Calculated properties

* Ta2TiVC4 (space group P2/m), -1% biaxial strain in the (010) plane: DFT-PBEsol volume 10.1 Å³/atom
* KNbO3 (space group P4mm), +2% uniaxial strain along [100]: DFT-PBEsol volume 12.9 Å³/atom; vs experimental value: unstrained KNbO3 (P4mm): volume = 12.98 Å³/atom (diffraction)
* Ti4C3N (space group #221): DFT-PBEsol volume 9.7 Å³/atom
* Mo5Ti (space group #123), +1% [100] uniaxial strain: EAM (force field) volume 15.9 Å³/atom